[GGA-PBE] SnCSi2O8 [C2], at 2 GPa: mean atomic volume = 12.1 A^3/atom
[r²SCAN] ordered Ga0.5Al0.5Sb [Cm, No. 8]: mean atomic volume = 29.2 A^3/atom
[GGA-PBE] boron carbide (B13C2): mean atomic volume = 7.5 A^3/atom
[GGA-PBEsol] PbVSe3 [Pm-3m, No. 221] (remark: not the ground state): mean atomic volume = 22.9 A^3/atom
[MACE-MPA-0+D3(BJ) (machine-learned potential)] Bi2Te3 [R-3m], +2.4% biaxial strain in the (0001) plane: mean atomic volume = 34.4 A^3/atom [lab value: unstrained Bi2Te3 (R-3m): volume = 33.95 Å³/atom (diffraction)]
[SevenNet-l3i5 (machine-learned potential)] Na2CoGeO4 [Pmn21, No. 31], under biaxial strain of -2% in the (100) plane: mean atomic volume = 13.5 A^3/atom [lab value: unstrained Na2CoGeO4 (Pc): volume = 13.38 Å³/atom (diffraction)]
[GGA-PBEsol] tungsten(II) oxide [Pm-3m, No. 221]: mean atomic volume = 11.5 A^3/atom
[PBE+D3(BJ)] TiMoS2Se2 [P-6m2, No. 187]: mean atomic volume = 18.8 A^3/atom
[GGA-PBEsol] In5GaBi6 [P-4m2, No. 115], under biaxial strain of -1.5% in the (100) plane: mean atomic volume = 28.1 A^3/atom
[LDA] CoCuAl2 [P4/mmm, No. 123]: mean atomic volume = 11.7 A^3/atom
[PET-OMat-S (machine-learned potential)] ZrWMo4N6 [P3m1], at 4 GPa: mean atomic volume = 10.3 A^3/atom
[MEAM (force field)] Mn2CoNi [P4/mmm] (remark: doubtful: it relaxed to a cell whose proportions differ from the given one's by over 8%): mean atomic volume = 11.5 A^3/atom
[PBE+U] SrMn4CrO7 [Cmc21, No. 36]: mean atomic volume = 13.5 A^3/atom
[r²SCAN+D3(BJ)] W3MoSe2Te6 [Pm]: mean atomic volume = 25.1 A^3/atom
[PET-MAD-S 1.6 (machine-learned potential)] K5PS4Cl2 [Amm2, No. 38]: mean atomic volume = 30.5 A^3/atom
[GGA-PBEsol] ordered Sn0.5Si0.25Ge0.25Te2 [Pmmm, No. 47]: mean atomic volume = 31.6 A^3/atom